Computed values

With SevenNet-l3i5 (machine-learned potential), we obtain for In2GeSiO7 (Cm) (-1% uniaxial strain parallel to [010]) a volume of 13 Å³/atom.
Calculations on Mg4ZnO5 (I4/m) (-2% biaxial strain in the (001) plane) with PET-OMAD-S (machine-learned potential) yield a volume of 9 Å³/atom.
With PET-MAD-S 1.6 (machine-learned potential), we obtain for LiNbO2 (P63/mmc) (+1% biaxial strain in the (11-20) plane) a volume of 10 Å³/atom. Experimentally, unstrained LiNbO2 (P63/mmc) has a volume of 9.66 Å³/atom (diffraction).
Calculations on CaCu3V4O12 (C2/m) with PBE+U yield a volume of 10 Å³/atom. Measurements on CaCu3V4O12 (Im-3) find a volume of 9.66 Å³/atom (diffraction).
Calculations on In2Ga2PSb3 (Amm2) (+2.4% (001) biaxial strain) with r²SCAN+D3(BJ) yield a volume of 30 Å³/atom.
With SevenNet-l3i5+D3(BJ) (machine-learned potential), we obtain for HfSi5C6 (P3m1) a volume of 11 Å³/atom.
With r²SCAN, we obtain for ScInN2 (R-3m) (+2.4% uniaxial strain parallel to [1-100]) a volume of 12 Å³/atom.
Calculations on In2AuBi (F-43m) with r²SCAN yield a volume of 25 Å³/atom.
Calculations on CoCuAl2 (P3m1) with MACE-MPA-0 (machine-learned potential) yield a volume of 13 Å³/atom.
Calculations on Ba3Y2O6 (I4/mmm) with MACE-MPA-0 (machine-learned potential) yield a volume of 19 Å³/atom.
Calculations on α-Ti (P6_3/mmc) (pressurized to 16 GPa) with MEAM (force field) yield a volume of 16 Å³/atom. In experiments on Ti (P63/mmc) at ambient pressure, the volume is 17.66 Å³/atom (diffraction).
Calculations on Cu3TaAs2I2 (Cmm2) (-0.75% (010) biaxial strain) with PET-MAD-S 1.6 (machine-learned potential) yield a volume of 25 Å³/atom.
With GGA-PBEsol, we obtain for SrF2 (Pnma) a volume of 14 Å³/atom. Measurements on SrF2 (Fm-3m) find a volume of 15.54 Å³/atom (diffraction).
With MACE-MPA-0 (machine-learned potential), we obtain for tetragonal HfO2 a volume of 11 Å³/atom. Experiment gives HfO2 (P21/c) a volume of 11.53 Å³/atom (diffraction).
Calculations on CuPt-ordered GaAlAs2 (-1% (0001) biaxial strain) with GFN1-xTB (tight binding) yield a volume of 23 Å³/atom.
Calculations on BaCaTi2O6 (P4/mmm) with r²SCAN yield a volume of 12 Å³/atom.
With rev-vdW-DF2, we obtain for PbGe3Se4 (Pm) (+1.5% (001) biaxial strain) a volume of 25 Å³/atom.
With r²SCAN, we obtain for TaReSi (Ima2) (+0.5% (100) biaxial strain) a volume of 15 Å³/atom.
With SCAN, we obtain for Tl2VCS (P-6m2) (no spin) a volume of 20 Å³/atom.
Calculations on CdHg4S5 (R3m) with SevenNet-0 (machine-learned potential) yield a volume of 27 Å³/atom.
Calculations on Cs (Fm-3m) with PET-OMat-S (machine-learned potential) yield a volume of 116 Å³/atom. In the lab, Cs (Im-3m) shows a volume of 111.66 Å³/atom (78 K, diffraction).
Calculations on Mo6GaAs (Pm-3) with GGA-PBE yield a volume of 15 Å³/atom.
With DFT-LDA, we obtain for ZnIn2 (I4/mcm) a volume of 21 Å³/atom.
Calculations on Ca3PSb (Pmm2) with PET-OMAD-S (machine-learned potential) yield a volume of 34 Å³/atom.
Calculations on PbCdSeTe (R3m) (pressurized to 3 GPa) with DFT-LDA yield a volume of 26 Å³/atom.
Calculations on Al4PAs3 (Pmm2) with GGA-PBE yield a volume of 23 Å³/atom.
With RPBE, we obtain for Na2MgCd (P6_3/mmc) a volume of 31 Å³/atom.
Calculations on Ga2NAs (P3m1) (+1.2% (0001) biaxial strain) with r²SCAN yield a volume of 17 Å³/atom.
With rigid-ion Morse (force field), we obtain for Ba2SrTi3O9 (Cmmm) (-1.5% uniaxial strain parallel to [001]) a volume of 13 Å³/atom.
Calculations on V6Ag6Zn (R-3m) with GGA-PBE yield a volume of 17 Å³/atom.
Calculations on GeBiSbTe4 (R3m) with rVV10 yield a volume of 33 Å³/atom.
Calculations on BiAlS3 (R3c) (pressurized to 1 GPa) with GGA-PBEsol yield a volume of 21 Å³/atom.